Calculated properties

Q: What does PBEsol give for Ti5Ge3 in P63/mcm?
A: The calculated bandgap is 0.0 eV.
When Ti5Ge3 (P63/mcm) is measured, the band gap is 0 eV (metallic, no gap).

Q: What does BLYP give for Hf3Ge3N8 in R3?
A: The calculated bandgap is 1.3 eV.

Task: estimate the HSEsol result for orthorhombic silver selenide in Cmcm (started as Pnma).
Answer: calculated bandgap 1.2 eV
In the lab, Ag2Se (P212121) shows a band gap of 0.2 eV (polycrystal).

Q: What does PBE give for TiSi4C5 in R3m (+1% biaxial strain in the (0001) plane)?
A: The calculated bandgap is 1.1 eV.

Task: estimate the PBE result for ferroelectric lithium niobate in R3c (-1.2% biaxial strain in the (11-20) plane).
Answer: calculated bandgap 3.5 eV
When unstrained LiNbO3 (trigonal, R3c) is measured, the band gap is 4.0 eV.

Task: estimate the PBEsol result for monoclinic SnTeSe in Cm.
Answer: calculated bandgap 0.0 eV

Task: estimate the HSE06@PBE result for monoclinic Hf₅S₆Se₄ in Cm (-1% biaxial strain in the (001) plane).
Answer: calculated bandgap 1.2 eV
In experiments on unstrained HfS1.2Se0.8 (alloy, CdI2-type layered hexagonal, P-3m1), the band gap is 1.66 eV (300 K, optical absorption).

Task: estimate the PBEsol result for shandite (Ni₃Pb₂S₂) (+1.5% biaxial strain in the (0001) plane).
Answer: calculated bandgap 0.0 eV

Q: What does PBE give for orthorhombic WMo₂Si₆ in C222 (-4.5% uniaxial strain along [010], other dimensions held)?
A: The calculated bandgap is 0.0 eV.

Task: estimate the PBEsol result for tetragonal Fe₅B₂P in I4/mcm (+4.5% biaxial strain in the (001) plane).
Answer: calculated bandgap 0.0 eV

Task: estimate the PBEsol result for LaAlO3 in Imma (-3% biaxial strain in the (001) plane).
Answer: calculated bandgap 3.4 eV
In the lab, unstrained LaAlO3 (R-3c) shows a band gap of 5.6 eV (single crystal, optical measurement).

Task: estimate the r2SCAN result for trigonal Ir₂TlPb₂ in P3̄m1 (+2.4% uniaxial strain along [0001], other dimensions held).
Answer: calculated bandgap 0.0 eV